HSE06 run on Ac(CN2)Cl [P21/m, No. 11] finished: E_f = -1.37 eV atom⁻¹
Boltzmann equation in r²SCAN run on Ba2ZnO3 [C2/c, No. 15] finished: fractional contribution of intermode tunnelling to κ_ph at T = 300 K from the phonon Boltzmann equation in r2SCAN = 21.00 %, max/min LTC anisotropy at 300 K (DFT-r2SCAN + BTE) = 1.21, lattice thermal conductivity along the least conductive direction at 300 K (BTE, r2SCAN) = 1.80 W m-1 K-1, r2SCAN BTE mode-averaged phonon linewidth normalized by frequency at 300 K = 4.10 %, orientationally averaged κ_lat at 300 K from r2SCAN = 1.94 W m-1 K-1
r²SCAN+rVV10 run on Ag2MgSiTe4 [I-4, No. 82] finished: bulk modulus = 46 GPa
r2SCAN run on KMgP [P4/nmm, No. 129] finished: calculated direct band gap = 2.36 eV
GW (G0W0@r²SCAN) run on HfH2Te [R3m, No. 160], start: r²SCAN finished: calculated band gap = 0.97 eV
G0W0@r²SCAN run on YVO4 [I41/amd] finished: electron energy at the onset of rapid impact ionization from G0W0 = 9.15 eV, one-shot GW band gap adopted for the impact-ionization rate calculation = 5.21 eV, onset of fast hole impact ionization (II) in one-shot GW = 16.4 eV, G0W0 electron lifetime at 15 eV above the CBM = 1.35 fs [measured: band gap 3.8 eV]
r2SCAN run on HfRh2 [Cmmm, No. 65] finished: resistivity ρ at 300 K = 15.3 μΩ·cm
r2SCAN run on Sr3Mg7Ga4 [Immm] finished: calculated band gap = 0.00 eV
r²SCAN, from the optical spectrum run on Ti5Al2C3 MAX phase finished: intraband plasma frequency = 3.47 eV
r²SCAN, with independent particles run on Ho4SeS2 [R-3m, No. 166] finished: k_film(365 nm) = 1.02, film RI at 365 nm = 1.74
harmonic phonons (r²SCAN, with PBEsol+U's Born charges) run on spinel CdCr2O4 [Fd-3m] finished: lowest zone-centre optical mode frequency calculated with r2SCAN (negative if imaginary) = 130 1/cm, highest Γ-point phonon frequency without LO-TO splitting (r2SCAN) = 691 1/cm, lowest cell-doubling phonon frequency (r2SCAN, negative if imaginary) = 77 1/cm, largest-magnitude imaginary frequency in the r2SCAN phonon spectrum (shown as negative, 0 if none) = 0 1/cm, maximum phonon wavenumber at the r2SCAN level = 691 1/cm, ⟨ω_ph⟩ (r2SCAN) = 382 1/cm [measured: highest zone-centre phonon 647 cm⁻¹ (cubic spinel, single crystal, 290 K, Raman scattering)]
r²SCAN+rVV10 run on ZnSiAs2 [P-4m2] finished: lattice thermal conductivity along the a axis at 300 K from the Boltzmann transport equation with r2SCAN = 32.66 W m-1 K-1, b-axis lattice thermal conductivity at 300 K from the Boltzmann transport equation with r2SCAN = 32.66 W m-1 K-1, κ_ph ∥ c (300 K, BTE, r2SCAN) = 23.48 W m-1 K-1, phonon mean free path at 50% cumulative lattice thermal conductivity at 300 K (BTE, r2SCAN) = 175.7 nm, direction-averaged phonon thermal conductivity of the isotopically pure crystal at 300 K from the Boltzmann transport equation with r2SCAN = 31.25 W m-1 K-1, τ_4ph⁻¹/τ_tot⁻¹ for heat-carrying modes (r2SCAN-BTE, T = 300 K) = 11.0 % [measured: ZnSiAs2 (I-42d): thermal conductivity 0.14 W/(cm K) (300 K), thermal conductivity 14 W/(m K) (300 K)]